DFT results

A sheet of Sb2O2ClBr (+1.2% uniaxial strain in its plane, at right angles to a shortest lattice vector) was studied in GGA-PBEsol, where its ionization energy equals 6.7 eV. vanadium niobium oxide (VNbO₄) (space group Cmmm, orthorhombic) was studied in GGA-PBE, where its average volume per atom equals 11 Å^3/atom. ordered K₀.₆Na₀.₄Cl (space group Immm, orthorhombic) (+0.5% uniaxial deformation along [010]) was studied in HSE06@PBE, where its calculated E_g (direct) equals 6.395 eV. Within GGA-PBE, Sc2NbVAl4Sb4 (space group C222) (+1.6% biaxial strain in the (010) plane, other dimensions held) is found to have a density of states N(E) averaged over approximately E_F ± 0.4 eV of 0.555 states/eV per atom. Within SCAN, AgIn (space group R-3m) is found to have a density of states N(E) averaged over approximately E_F ± 0.4 eV of 0.344 states/eV per atom. A two-dimensional crystal of CaH₄CdO₄ was studied in GGA-PBE, where its lattice constant a equals 3.606 Å, its unit-cell parameter b equals 6.197 Å and its distance between the outermost atomic planes equals 4.200 Å. Experimentally, Ge (Fd-3m) has a Knoop hardness of 7.65 GPa, a longitudinal speed of sound of 5400 m/s, a transverse speed of sound of 3.26 km/s and a Debye temperature of 374 K. alpha-Ge was studied in GFN1-xTB (tight binding), where its H_V (empirical estimate) equals 5.191 GPa, its v_L (polycrystal) equals 4.831 km/s, its polycrystalline transverse sound velocity equals 2.637 km/s and its Debye temperature derived from elastic moduli equals 301.9 K. Within SevenNet-l3i5 (machine-learned potential), bismuth ruthenium iron oxide (BiRuFe₂O₆) (space group R3, rhombohedral) is found to have an isotropic shear modulus μ (Hill approximation) of 39.48 GPa, a Young's modulus (Voigt–Reuss–Hill average) of 108.1 GPa, a single-crystal elastic constant C11 of 208.5 GPa, a single-crystal elastic constant C12 of 126.8 GPa, a single-crystal elastic constant C13 of 105.5 GPa and a single-crystal elastic constant C33 of 163.2 GPa. barium scandium iridium silicide (BaScIr₆Si₄) (space group P6/mmm, hexagonal) was studied in GGA-PBEsol, where its density equals 12.25 g/cm3, its mean nearest-neighbour distance equals 2.544 Å, its lattice constant a equals 5.574 Å, its c-axis lattice parameter equals 7.296 Å and its average distance from the Sc site to its 20 nearest neighbors equals 3.312 Å. Within GGA-PBEsol, lead ruthenium niobium oxide (Pb₂RuNbO₆) (space group P4/mcc, tetragonal) (remark: doubtful: it includes the strain energy of another functional's geometry) is found to have a ΔE_f of -1.7 eV per atom. Within GGA-PBE, PbVNAs (space group P3m1, trigonal) is found to have a calculated E_g of 0.0 eV. Fe7Pt8Pd (space group Cmmm) was studied in SevenNet-0 (machine-learned potential) (remark: without LO-TO splitting), where its top zone-centre optical mode equals 186 cm-1. Within GGA-PBE, Fe₅Mo₃ intermetallic (space group Im3̄m, cubic) ((111)-plane biaxial strain: +2.4%) is found to have an average volume per atom of 13 Å^3/atom. ordered AlSe₀.₅S₀.₅ (space group P6̄m2, hexagonal) ((0001)-plane biaxial strain: +0.8%) was studied in PBE+D3(BJ) (remark: without LO-TO splitting), where its top zone-centre optical mode equals 478 cm-1. Within HSE06 hybrid DFT, a sheet of GeSnSSe3 (on the lattice of TiSnSSe3) is found to have a calculated E_g (direct) of 1.032 eV. ordered PbHf₀.₅Ti₀.₅O₃ (space group P4mm, tetragonal) was studied in GGA-PBE, where its ΔE_f equals -2.4 eV per atom.